{"formula": "1T-ZrSe2", "sg": "P-3m1", "case": "on the lattice of SnSe2", "xc": "DFT-LDA", "stiffness matrix element C44 [GPa]": 14.24, "ν (Hill average)": 0.195}
{"formula": "zinc blende GaN", "xc": "DFT (PBE)", "remark": "doubtful: it includes the strain energy of another functional's geometry", "relative energy vs. the wurtzite polymorph [meV/atom]": 5.22}
{"formula": "tetragonal SnZnO2", "sg": "P4mm, No. 99", "xc": "rVV10", "stiffness matrix element C11 [GPa]": 92.12, "stiffness matrix element C12 [GPa]": 85.74, "stiffness matrix element C13 [GPa]": 12.37, "stiffness matrix element C33 [GPa]": 20.37, "stiffness matrix element C44 [GPa]": -3.75}
{"formula": "SnPtS4", "sg": "P3m1", "case": "-1.6% uniaxial strain along [11-20]", "xc": "PET-OMat-S+D3(BJ) (machine-learned potential)", "cell volume per atom [Å³/atom]": 20.1}
{"formula": "tetragonal MnPtSn", "sg": "P42/mmc, No. 131", "xc": "MACE-MPA-0 (machine-learned potential)", "stiffness matrix element C44 [GPa]": 32.28, "ν (Hill average)": 0.369, "polycrystalline longitudinal elastic wave velocity vl [km s⁻¹]": 3.961, "polycrystalline shear wave velocity [km s⁻¹]": 1.802, "Debye temperature (elastic) [K]": 220.8}
{"formula": "tetragonal ScAlN2", "sg": "P4/mmm, No. 123", "xc": "DFT (PBEsol)", "lowest zone-center optical phonon frequency (negative if imaginary) [1/cm]": 192.0}
{"formula": "anatase-type ZrO2", "sg": "I41/amd, No. 141", "xc": "WC", "remark": "doubtful: it includes the strain energy of another functional's geometry", "energy relative to the fluorite phase [meV/atom]": 7.98}
{"formula": "trigonal LiInS2", "sg": "P3m1, No. 156", "xc": "PBE+D3(BJ)", "hole effective mass mh* harmonically averaged over directions [m_0]": 0.846}
{"formula": "WMoN2", "sg": "P-3m1", "xc": "DFT (PBEsol)", "DOS near EF (about ±0.4 eV) [states/eV per atom]": 0.367, "energy relative to the P3m1 ordering with 12% unlike pairs [meV/atom]": 0.428}
{"formula": "1T-LiTiS2", "sg": "P-3m1, No. 164", "xc": "MACE-MPA-0 (machine-learned potential)", "formation energy [eV per atom]": -1.43}
{"formula": "K2HgAs", "sg": "P63/mmc", "case": "+2% biaxial strain in the (10-10) plane", "xc": "PBE+D4", "DOS near EF (about ±0.2 eV) [states/eV per atom]": 0.650}
{"formula": "orthorhombic WMo3Se8", "sg": "Pmm2, No. 25", "xc": "r²SCAN+rVV10", "remark": "doubtful: it includes the strain energy of another functional's geometry", "formation energy [eV per atom]": -0.71}
{"formula": "tetragonal MgHfS3", "sg": "P4mm, No. 99", "xc": "DFT (PBEsol)", "remark": "without LO-TO splitting", "ω_max(Γ) [1/cm]": 402}
{"formula": "rhombohedral InLiH2F2", "sg": "R3m, No. 160", "case": "under an applied pressure of 8 GPa", "xc": "r2SCAN meta-GGA", "theoretical minimum direct band gap [eV]": 3.482}
{"formula": "NbSnSe4", "case": "sheet", "xc": "r2SCAN meta-GGA", "DOS near EF (about ±0.2 eV) [states/eV per atom]": 0.409}
{"formula": "orthorhombic Co3Cu3Sn2", "sg": "Pmm2, No. 25", "case": "uniaxial strain ∥ [010]: -0.75%", "xc": "MACE-MPA-0 (machine-learned potential)", "cell volume per atom [Å³/atom]": 13.5}
{"formula": "orthorhombic Sn4SSeTe2", "sg": "Pmm2, No. 25", "xc": "DFT (PBE)", "formation energy [eV per atom]": -0.33}
{"formula": "hexagonal FeNbSe4", "sg": "P-6m2, No. 187", "case": "+2.4% equibiaxial strain in (0001), other strain components zero", "xc": "rev-vdW-DF2", "net magnetization [μB/atom]": 0.26}
{"formula": "orthorhombic SnSi2Ge3", "sg": "Imm2, No. 44", "case": "under biaxial strain of -1.2% in the (001) plane", "xc": "DFT (PBEsol)", "unit-cell parameter a [Å]": 3.994, "cell parameter along the b axis [Å]": 11.97, "lattice parameter c [Å]": 5.779, "crystal density [g cm⁻³]": 4.722, "mean nearest-neighbor separation [Å]": 2.418, "distance from tin to the closest atom in its first coordination shell [Å]": 2.586}
{"formula": "AlBP2", "sg": "P3m1", "case": "+2% biaxial strain in the (0001) plane", "xc": "r2SCAN meta-GGA", "conduction-band effective mass [m_0]": 0.40}
{"formula": "Pb2ZrTiO6", "sg": "R3m", "xc": "r2SCAN meta-GGA", "theoretical minimum direct band gap [eV]": 3.133}
{"formula": "gray antimony (Sb)", "case": "uniaxial strain ∥ [0001]: +2.4%", "xc": "DFT (PBE)", "cell volume per atom [Å³/atom]": 32.0, "observed": "unstrained Sb (R-3m): volume = 29.99 Å³/atom (78 K, diffraction)"}
{"formula": "α-Si3N4", "sg": "P31c, No. 159", "case": "under biaxial strain of +1% in the (11-20) plane", "xc": "HSE06+D4", "theoretical band gap [eV]": 6.13, "observed": "unstrained Si3N4 (P31c): optical gap = 5.6 eV (powder, diffuse reflectance edge)"}
{"formula": "trigonal LaAlO3", "sg": "P3m1, No. 156", "xc": "GW (G0W0@PBE)", "theoretical minimum direct band gap [eV]": 3.640, "observed": "LaAlO3 (perovskite, R-3c): band gap = 5.6 eV"}
{"formula": "orthorhombic Nb3W3Al2", "sg": "Pmm2, No. 25", "xc": "PET-MAD-S 1.6 (machine-learned potential)", "compression modulus [GPa]": 174}
{"formula": "TiPt3Si4", "sg": "Pm", "case": "at 1.5 GPa", "xc": "DFT (PBE)", "unit-cell parameter a [Å]": 5.573, "cell parameter along the b axis [Å]": 3.558, "lattice parameter c [Å]": 6.200, "crystal density [g cm⁻³]": 10.07, "mean nearest-neighbor separation [Å]": 2.459, "distance from platinum to the closest atom in its first coordination shell [Å]": 2.416}
{"formula": "trigonal TiGe3C4", "sg": "P3m1, No. 156", "case": "lattice fixed to that of TiSi3C4", "xc": "WC", "theoretical minimum direct band gap [eV]": 1.417}
{"formula": "hexagonal Na3Sb", "case": "under biaxial strain of +0.8% in the (0001) plane", "xc": "PET-OMAD-S (machine-learned potential)", "strain energy per atom [meV/atom]": 0.614, "avg. in-plane stress (+ = tension) [GPa]": 0.417}
{"formula": "tetragonal TiTaNbN3", "sg": "I4mm, No. 107", "xc": "DFT (PBEsol)", "DOS near EF (about ±0.2 eV) [states/eV per atom]": 0.444, "unscreened plasma energy averaged over polarisation directions [eV]": 9.296, "basal-plane Drude plasma energy ħω_p [eV]": 9.772, "intraband plasma energy for polarisation parallel to the c axis [eV]": 8.262, "direction-averaged ρλ [10⁻¹⁶ Ω m²]": 5.076, "resistivity–mean free path product in the basal plane [10⁻¹⁶ Ω m²]": 4.653}
{"formula": "hexagonal Cd3B2Ge3C2", "sg": "P-6m2, No. 187", "case": "under an applied pressure of 1.5 GPa", "xc": "r2SCAN meta-GGA", "volume strain εV [%]": -1.563}
{"formula": "AlN", "xc": "r2SCAN meta-GGA", "stiffness matrix element C33 [GPa]": 387.1, "stiffness matrix element C44 [GPa]": 124.0, "observed": "C33 = 390 GPa, C44 = 125 GPa"}
{"formula": "GeSSe", "case": "2D sheet", "xc": "DFT (PBE)", "remark": "doubtful", "CBM depth below vacuum [eV]": 5.82}